{"compound": "Ba₂AgAuBi₂", "space_group": "P6̄m2, #187", "system": "-3% uniaxial strain along [0001]", "method": "DFT-LDA", "remark": "without LO-TO splitting", "ω_max(Γ) [cm⁻¹]": 136}
{"compound": "InSc₂N₃", "space_group": "P3̄m1, #164", "system": "on the lattice of YSc2N3", "method": "MACE-MPA-0 (machine-learned potential)", "remark": "without LO-TO splitting", "ω_max(Γ) [cm⁻¹]": 545}
{"compound": "RuCuNb₂", "space_group": "P4/mmm, #123", "method": "DFT (PBEsol)", "remark": "without LO-TO splitting", "ω_max(Γ) [cm⁻¹]": 216}
{"compound": "SnGeTe₂", "space_group": "R3̄m, #166", "system": "+2.4% biaxial strain in the (0001) plane", "method": "MACE-MPA-0 (machine-learned potential)", "remark": "without LO-TO splitting", "ω_max(Γ) [cm⁻¹]": 134}
{"compound": "LiInSe₂", "space_group": "P3m1, #156", "method": "DFT (PBEsol)", "remark": "without LO-TO splitting", "ω_max(Γ) [cm⁻¹]": 400}
{"compound": "WSSe", "system": "ultrathin sheet, +0.8% biaxial strain in its plane", "method": "GFN1-xTB (tight binding)", "remark": "without LO-TO splitting", "ω_max(Γ) [cm⁻¹]": 418}
{"compound": "Hf2CSi", "space_group": "Pmmn", "method": "PET-MAD-S 1.6 (machine-learned potential)", "remark": "without LO-TO splitting", "ω_max(Γ) [cm⁻¹]": 588}
{"compound": "Mo₂SSe₂Te", "space_group": "P3m1, #156", "system": "+6.75% shear strain between [11-20] and [0001]", "method": "DFT-LDA", "remark": "without LO-TO splitting", "ω_max(Γ) [cm⁻¹]": 433}
{"compound": "zinc-blende InP", "space_group": "F-43m", "system": "-4.5% biaxial strain in the (001) plane, other dimensions held", "method": "Vashishta (force field)", "remark": "without LO-TO splitting", "ω_max(Γ) [cm⁻¹]": 399, "measured": "unstrained InP (zinc blende, F-43m): highest zone-centre phonon 305 cm⁻¹ (single crystal, 300 K, Raman scattering)"}
{"compound": "zincblende AlP", "space_group": "F4̄3m, #216", "system": "-4.5% uniaxial strain along [110]", "method": "GFN1-xTB (tight binding)", "remark": "without LO-TO splitting", "ω_max(Γ) [cm⁻¹]": 392, "measured": "unstrained AlP (zincblende, F-43m): zone-centre TO phonon 54.5 meV"}
{"compound": "SnSiO₄", "space_group": "F4̄3m, #216", "method": "rigid-ion Morse (force field)", "remark": "without LO-TO splitting", "ω_max(Γ) [cm⁻¹]": 1030}
{"compound": "zinc-blende CdTe", "space_group": "F-43m", "method": "DFT (PBEsol)", "remark": "without LO-TO splitting", "ω_max(Γ) [cm⁻¹]": 142, "measured": "highest zone-centre phonon 141 cm⁻¹ (Raman scattering)"}
{"compound": "InGaAsBi", "space_group": "Pmm2", "method": "DFT-LDA", "remark": "without LO-TO splitting", "ω_max(Γ) [cm⁻¹]": 218}
{"compound": "PdFe", "space_group": "Pm3̄m, #221", "method": "EAM (force field)", "remark": "not the ground state; without LO-TO splitting", "ω_max(Γ) [cm⁻¹]": 226}
{"compound": "HgAl2S4", "space_group": "Fd-3m", "method": "DFT (PBE)", "remark": "without LO-TO splitting", "ω_max(Γ) [cm⁻¹]": 415}
{"compound": "AlCu", "space_group": "P4/mmm", "system": "+1% biaxial strain in the (110) plane", "method": "r2SCAN meta-GGA", "remark": "without LO-TO splitting", "ω_max(Γ) [cm⁻¹]": 261}
{"compound": "Hf₃TiS₈", "space_group": "P2/m, #10", "method": "PET-OMAD-S+D3(BJ) (machine-learned potential)", "remark": "without LO-TO splitting", "ω_max(Γ) [cm⁻¹]": 349}
{"compound": "HgInGaTe4", "space_group": "I-4", "method": "DFT (PBE)", "remark": "without LO-TO splitting", "ω_max(Γ) [cm⁻¹]": 192}
{"compound": "wurtzite GaAs", "space_group": "P63mc", "system": "at 2 GPa", "method": "DFT (PBE)", "remark": "without LO-TO splitting", "ω_max(Γ) [cm⁻¹]": 268, "measured": "GaAs (P63mc): highest zone-centre phonon 267 cm⁻¹ (nanostructure, Raman scattering at room temperature)"}
{"compound": "Y2O3", "space_group": "R-3c", "system": "-0.75% biaxial strain in the (0001) plane", "method": "DFT (PBE)", "remark": "without LO-TO splitting", "ω_max(Γ) [cm⁻¹]": 574, "measured": "unstrained Y2O3 (Ia-3): highest zone-centre phonon 592 cm⁻¹ (powder, Raman)"}
{"compound": "NbIrCo2", "space_group": "P4/mmm", "method": "DFT (PBEsol)", "remark": "without LO-TO splitting", "ω_max(Γ) [cm⁻¹]": 241}
{"compound": "V₆SnGe", "space_group": "Pm3̄, #200", "method": "SevenNet-0 (machine-learned potential)", "remark": "without LO-TO splitting", "ω_max(Γ) [cm⁻¹]": 224}
{"compound": "rutile TiO2", "space_group": "P42/mnm", "system": "+5.4% shear strain between [110] and [001]", "method": "vdW-DF", "remark": "without LO-TO splitting", "ω_max(Γ) [cm⁻¹]": 764, "measured": "unstrained TiO2 (P42/mnm): highest zone-centre phonon 828 cm⁻¹ (300 K, polarised Raman)"}
{"compound": "MoSe₂", "system": "ultrathin sheet", "method": "CHGNet 0.3.0 (machine-learned potential)", "remark": "without LO-TO splitting", "ω_max(Γ) [cm⁻¹]": 284}
{"compound": "α-CsPbI₃", "system": "at 0.5 GPa", "method": "DFT (PBEsol)", "remark": "without LO-TO splitting", "ω_max(Γ) [cm⁻¹]": 88}
{"compound": "GaAl₂Sb₃", "space_group": "I4̄m2, #119", "system": "+1% uniaxial strain along [001]", "method": "DFT (PBE)", "remark": "without LO-TO splitting", "ω_max(Γ) [cm⁻¹]": 326}
{"compound": "TiSiC₂", "space_group": "P6₃mc, #186", "method": "PET-MAD-S 1.6+D3(BJ) (machine-learned potential)", "remark": "without LO-TO splitting", "ω_max(Γ) [cm⁻¹]": 850}
{"compound": "MgZnO₂", "space_group": "P3m1, #156", "method": "DFT (PBE)", "remark": "without LO-TO splitting", "ω_max(Γ) [cm⁻¹]": 516}
{"compound": "beta-tin Si", "method": "DFT (PBE)", "remark": "without LO-TO splitting", "ω_max(Γ) [cm⁻¹]": 318, "measured": "Si (Fd-3m): highest zone-centre phonon 520.9 cm⁻¹ (Raman)"}
{"compound": "Cs₂PdBr₃Cl", "space_group": "Amm2, #38", "method": "optB88-vdW", "remark": "without LO-TO splitting", "ω_max(Γ) [cm⁻¹]": 282}
{"compound": "MoC₂", "space_group": "I4/mmm, #139", "method": "MACE-MPA-0 (machine-learned potential)", "remark": "without LO-TO splitting", "ω_max(Γ) [cm⁻¹]": 1080}
{"compound": "Cu2InGaO4", "space_group": "P-3m1", "system": "-1.2% biaxial strain in the (0001) plane", "method": "MACE-MPA-0+D3(BJ) (machine-learned potential)", "remark": "without LO-TO splitting", "ω_max(Γ) [cm⁻¹]": 681}